DFT results

cubic RhZr (Pm3̄m) / PBE / bulk modulus B 166 GPa
orthorhombic B₈LuZr (Cmmm), nonmagnetic calculation / r2SCAN / enthalpy of formation -0.5 eV per atom
triclinic AgF₆Tl (P1̄) / r2SCAN / calculated smallest direct gap 1.57 eV
TiSe (Pm-3m) / PBE / enthalpy of formation -0.8 eV per atom; vs experiment: TiSe (phase not stated): formation enthalpy = -222 kJ/mol (298.15 K, provisional value, uncertainty 42 kJ/mol, phase homogeneity range uncertain, calorimetry)
triclinic Fe₅Li₄O₂₄P₆ (P1̄), element: Li / r2SCAN / energy above hull after full Li removal 88 meV/atom
Sr2Cu3O5 (Cmmm), double counting: following, kelvin: 600 / PBEsol+DMFT at 600 K, paramagnetic / largest long-lived local moment of the paramagnet along a single axis from dynamical mean-field theory 0.4 μB / max. local √⟨m_z²⟩ (DMFT) 0.91 μB
monoclinic CsSbSe₂ (P2₁/c) / r²SCAN+rVV10 / volume 35 Å³/atom; vs experiment: volume = 35.65 Å³/atom (diffraction)
orthorhombic AgK₂Se₄V (Fddd) / PBE / volume 31 Å³/atom; vs experiment: volume = 28.67 Å³/atom (diffraction)
Ba2BiRhN2 (P4/mmm) / r²SCAN+rVV10 / volume 26 Å³/atom
tetragonal Cr₂F₇Rb (P4/mmm) / r²SCAN+U / magnetic moment per atom 0.0 μB per atom
monoclinic AgCuF₆Ni (Pc) / r²SCAN+U / highest magnetic moment on any atom 1.64 μB / magnetization 0.00 T / absolute spin polarisation at the Fermi level 100 % / min(E_non-FM) − E_FM -170 meV per magnetic atom
monoclinic FeNaO₄V (Pc) / r²SCAN+U / magnetic moment per atom 0.0 μB per atom
AgMgAlF6 (Pmma) / r2SCAN / mass density 4.22 g/cc / decomposition energy ΔE_d (compound minus competing phases) 23 meV/atom / E_coh per atom 4.73 eV per atom
rhombohedral BLi₆N₃ (R3̄m) / HSE06 / magnetic moment per atom 0.0 μB per atom
LiReMn2H6 (Fm-3m) / r2SCAN / volume 8 Å³/atom
rhombohedral Al₂S₃ (aluminum sulfide) (R3̄c) / r2SCAN / enthalpy of formation -1.2 eV per atom; vs experiment: Al2S3 (P61): formation enthalpy = -172.9 kcal/mol (298 K, combustion microbomb calorimetry)
orthorhombic F₄MgMn (Pnc2) / r²SCAN+U+rVV10 / highest magnetic moment on any atom 4.20 μB / magnetization 0.00 T / min(E_non-FM) − E_FM -9 meV per magnetic atom
orthorhombic KO₆TaW (Ima2) / r2SCAN / enthalpy of formation -2.7 eV per atom
Sr2(SeO3)(SeO4) (P21/m) / r²SCANh / calculated smallest direct gap 5.60 eV / mass density 4.52 g/cc / decomposition energy ΔE_d (compound minus competing phases) 40 meV/atom
orthorhombic CaH₂O₂ (Pnma) / PBE / enthalpy of formation -1.9 eV per atom; vs experiment: CaH2O2 (P-3m1): formation enthalpy = -986.1 kJ/mol (298.15 K, assessed experimental reference value)
chalcopyrite copper gallium telluride / r2SCAN / calculated electronic band gap 0.7 eV; vs experiment: band gap = 1.2 eV
tetragonal BaCdTe₂ (I4/mcm) / HSE06 / magnetic moment per atom 0.0 μB per atom
trigonal HBO₂ (metaboric acid) (P3₂) / r²SCAN+rVV10 / magnetic moment per atom 0.0 μB per atom
tetragonal VSb₂ (vanadium diantimonide) (I4/mcm), nonmagnetic calculation / r2SCAN / volume 20 Å³/atom; vs experiment: VSb2 (I4/mcm): volume = 20.18 Å³/atom (293 K, diffraction)
barium gadolinium niobate double perovskite (I4/m) / r2SCAN / enthalpy of formation -3.3 eV per atom
ScCr2F7 (C2/m) / r²SCAN+U / energy of the lowest non-altermagnetic order relative to the lowest altermagnetic order -0.1 meV per magnetic atom / average altermagnetic (AM) splitting of opposite-spin bands 0.001 eV / maximal altermagnetic spin-splitting energy 0.03 eV
monoclinic MnBr₂ (manganese(II) bromide) (C2/m) / r²SCAN+rVV10 / mass density 4.62 g/cc / decomposition energy ΔE_d (compound minus competing phases) 24 meV/atom / E_coh per atom 3.34 eV per atom; vs experiment: MnBr2 (CdI2 type, P-3m1): density = 4.385 g/cm³ (298 K, pycnometry in toluene); MnBr2 (P-3m1): cohesive energy = 3.09 eV per atom (heats of formation)
AuTaS4 (I4/mcm) / rev-vdW-DF2 / volume 19 Å³/atom
tetragonal SiF₄ (silicon tetrafluoride) (P4₂/nmc) / r²SCAN+rVV10 / magnetic moment per atom 0.0 μB per atom
tetragonal CsO₆OsTe (P4₁22) / r²SCAN+rVV10 / highest magnetic moment on any atom 1.30 μB / magnetization 0.27 T
BiCuIn2Te2 (I-4m2) / HSE06 / enthalpy of formation -0.3 eV per atom
orthorhombic H₇Mg₂Mn (Pmmn) / r2SCAN / volume 7 Å³/atom